According to HSE06@PBE, a SiSn(112̄0) slab (P6₃mc) (slab thickness 4.2 Å, H-passivated) has a theoretical smallest direct gap of 3.651 eV.

At the HSE06@PBE level, a NaBiSe₂(112̄0) slab (R3m) (4.9 Å thick layer) shows a theoretical smallest direct gap of 2.082 eV.

At the r2SCAN+rVV10 level, a ZnHgTe₂(112̄0) slab (R3m) (6.8 Å thick layer) shows a theoretical smallest direct gap of 1.305 eV.

At the HSE06@PBE level, a monoclinic GaAlO₃(110) slab (C2/m) (8.7 Å thick layer) shows a theoretical smallest direct gap of 4.408 eV. In the lab, GaAlO3 (alloy, R-3c) shows a band gap of 6.45 eV (film, XPS energy-loss onset).

According to PW91, a 2D sheet of AlPN₂ (C2/m) (1L) has a theoretical smallest direct gap of 2.240 eV.

According to DFT (LDA), a 2D sheet of r-boron nitride (R3m) (layer count 5) has a theoretical smallest direct gap of 3.981 eV. In the lab, BN (hexagonal layered, P63/mmc) shows a smallest direct gap of 6.36 eV (film, 300 K, photocurrent excitation spectroscopy).

According to HSE06@PBE, Bi₃SbTe₆ (Pm) has a theoretical smallest direct gap of 0.463 eV.

At the DFT-PBEsol level, Sr3AlN3 (P63/m) shows a theoretical smallest direct gap of 0.538 eV.

At the hybrid DFT (HSE06) level, In₄Te₂SeS (Cm) shows a theoretical smallest direct gap of 0.788 eV.

According to GLLB-SC, a Ga₂AlAs₃(010) slab (Imm2) (18.3 Å thick layer) has a theoretical smallest direct gap of 1.914 eV.

At the hybrid DFT (HSE06) level, the (100) face of HfTiO₄ (hafnium titanate) (C2) (7.3 Å thick layer) shows a theoretical smallest direct gap of 4.762 eV.

According to DFT-PBEsol, Pb₂SSe (P4/nmm) has a theoretical smallest direct gap of 0.158 eV. Experimentally, PbS0.5Se0.5 (alloy, Fm-3m) has a band gap of 0.33 eV (300 K).

According to WC, a (100)-cut slab of HgZnF₄ (~10 Å slab cut parallel to the {110} planes of the tetragonal parent structure) has a theoretical smallest direct gap of 1.922 eV.

According to DFT-PBE, NaYS2 (R-3m) has a theoretical smallest direct gap of 3.115 eV.

According to HSE06@PBE, a sheet of GaS (R3m) (2 layers) has a theoretical smallest direct gap of 3.110 eV. As measured, bulk GaS (P63/mmc) has a smallest direct gap of 2.92 eV (modulated reflectance at room temperature).

According to HSE06@PBE, a cubic aluminium arsenide(110) slab (4.1 Å thick layer) has a theoretical smallest direct gap of 2.838 eV. Experimentally, bulk AlAs (F-43m) has a smallest direct gap of 3.02 eV.

According to r2SCAN+D3(BJ), a sheet of In2TeSe (R3m) (1 layer) has a theoretical smallest direct gap of 1.559 eV.

According to DFT-PBE, the (001) surface of Sc2AlN3 (Immm) (9.2 Å film) has a theoretical smallest direct gap of 0.956 eV.

According to HSE06@PBE, AlN (aluminium nitride) (Fm3̄m) has a theoretical smallest direct gap of 7.247 eV. When AlN (F-43m) is measured, the smallest direct gap is 5.93 eV (film, spectroscopic ellipsometry).

According to hybrid DFT (HSE06), the (110) face of HfSiO₄ (hafnium(IV) silicate) (F4̄3m) (11.7 Å thick layer) has a theoretical smallest direct gap of 1.891 eV.

At the HSE06@PBE level, a 2D sheet of In₃GaTeSe₃ (Cm) (1L) shows a theoretical smallest direct gap of 2.392 eV.

At the DFT-PBE level, a rutile-type silicon(IV) oxide(100) slab (10.5 Å thick layer) shows a theoretical smallest direct gap of 4.719 eV. When bulk SiO2 (P42/mnm) is measured, the optical gap is 8.75 eV (single crystal, 290 K, optical absorption threshold).

According to HSE06@PBE, the (11-20) surface of wurtzite ZnTe (P63mc) (6.4 Å film) has a theoretical smallest direct gap of 3.085 eV. Measurements on ZnTe (P63mc) find an optical gap of 3.13 eV (nanostructure, 1.5 nm, (11-20) face, UV-Vis absorption).

According to GLLB-SC, ScGaN₂ (Pmc2₁) has a theoretical smallest direct gap of 4.314 eV.